First-principles data

[DFT-LDA] tetragonal YSi2NbO8 (No. 82): cell volume per atom = 9.7 Å^3/atom
[DFT (PBE)] Rb3Au3Sb2 (R-3m): cell volume per atom = 35.2 Å^3/atom [observed: volume = 32.49 Å³/atom (diffraction)]
[PET-OMat-S (machine-learned potential)] trigonal Zr10Al7 (No. 162): cell volume per atom = 20.6 Å^3/atom
[DFT (PBEsol)] trigonal TiO2 (No. 154): cell volume per atom = 19.6 Å^3/atom [observed: TiO2 (P42/mnm): volume = 10.41 Å³/atom (diffraction)]
[DFT-LDA] trigonal HfSTe (No. 156): cell volume per atom = 24.2 Å^3/atom
[DFT (PBE)] monoclinic ordered Nb0.5Ta0.5Al3 (No. 12): cell volume per atom = 16.0 Å^3/atom
[DFT (PBEsol)] ferroelectric orthorhombic HfO2, +1.6% uniaxial strain along [100]: cell volume per atom = 11.1 Å^3/atom [observed: unstrained HfO2 (P21/c): volume = 11.53 Å³/atom (diffraction)]
[revTPSS] monoclinic InSn (No. 12): cell volume per atom = 25.8 Å^3/atom
[EAM (force field)] tetragonal FePt2Ni (No. 123): cell volume per atom = 12.7 Å^3/atom
[PET-OMat-S (machine-learned potential)] cubic Sr2MnCoO6 (No. 225): cell volume per atom = 11.7 Å^3/atom
[PBE+D3(BJ)] trigonal Mo4S4SeTe3 (No. 156): cell volume per atom = 19.9 Å^3/atom
[MACE-MPA-0 (machine-learned potential)] rhombohedral CoAl (No. 166): cell volume per atom = 12.2 Å^3/atom
[PET-OMAD-S (machine-learned potential)] orthorhombic Ta2CN (No. 59): cell volume per atom = 10.7 Å^3/atom
[DFT-LDA] rhombohedral In4GaAl2P7 (No. 160): cell volume per atom = 22.9 Å^3/atom
[revPBE] rhombohedral Ni2OSe (No. 166): cell volume per atom = 12.4 Å^3/atom
[MACE-MPA-0 (machine-learned potential)] trigonal GaBNP (No. 156): cell volume per atom = 12.2 Å^3/atom